crystal; symmetry; system; method; remark; result; lab value
NiAu8; I4/mmm; (001) surface, 4.0 Å film; PBEsol+SOC; -; surface energy 1.37 J m-2; -
rubidium ozonide; No. 14; (001) facet, slab thickness = 3.7 Å; DFT (r2SCAN); doubtful: it includes the strain energy of another functional's geometry; surface energy 0.16 J m-2; -
Fe3Al2Si3 (iron aluminum silicide); No. 2; W replacing Fe (WFe) (8-fold site), 1 out of 12; DFT (r2SCAN); -; "a 4.609 Å; unit-cell edge length b 6.313 Å; unit-cell edge length c 7.466 Å; mean dopant–neighbour distance over the 8 closest atoms 2.536 Å; relative change in mean atomic volume 2.950 %"; -
RbZnInAs2 (rubidium zinc indium arsenide); No. 12; (100) facet, slab thickness = 20.2 Å; DFT-PBEsol; -; electron affinity 3.44 eV; -
Zr6CO2; -; (10-10) thin film, film thickness ~15 Å, plane indexed on the ordered lattice, N replacing the outermost O atoms; DFT-PBEsol; -; vacuum work function 3.17 eV; -
Lu3CuO6 (lutetium copper oxide); No. 2; -; hybrid DFT (HSE06); -; "a 3.482 Å; unit-cell edge length b 5.334 Å; unit-cell edge length c 6.819 Å; mass per unit volume 9.183 g/cm³; average nearest-neighbor distance 2.012 Å; mean bond length at the Lu site for 6-fold coordination 2.259 Å"; -
Mo2RhNi intermetallic; No. 47; -; DFT-PBEsol; -; frequency of the lowest Γ-point optical mode (negative values denote imaginary frequencies) 131.0 cm-1; -
Co2PtCu5 intermetallic; No. 65; neutral interstitial C (C_i), calculated in a cell of 32 atoms; hybrid DFT (HSE06); doubtful: the cells may be in different spin or electronic states, so their differences needn't come from the stated change; "DOS within ~0.4 eV of EF 0.218 states/eV per atom; spin polarisation near the Fermi level -5.33 %; total spin moment ms of the cell 14.99 Bohr magnetons; maximum local spin moment 2.063 Bohr magnetons"; -
Mg2ZnSi (magnesium zinc silicide); -; (010) thin film, film thickness ~8 Å, plane indexed on the ordered lattice, Ca replacing the outermost Mg atoms; hybrid DFT (HSE06); -; vacuum work function 3.08 eV; -
CuInSbS4; No. 74; -; PET-OMat-S (machine-learned potential); -; θD^el 278.6 K; -
TaSe2; P-6m2; sheet, 3 layers; rVV10; doubtful: the cells may differ in a second way, such as a distortion that only some of them made, so their differences needn't come from the stated change; vacuum work function 5.55 eV; TaSe2 (P63/mmc): work function 5.5 eV (film, 4 layers, in-situ ultraviolet photoemission)
cubic CaSiO3 perovskite; Pm-3m; Ta substituting for Ca, 1 in 8; r²SCAN+D3(BJ); -; "total spin moment ms of the cell 2.926 Bohr magnetons; maximum local spin moment 1.959 Bohr magnetons"; -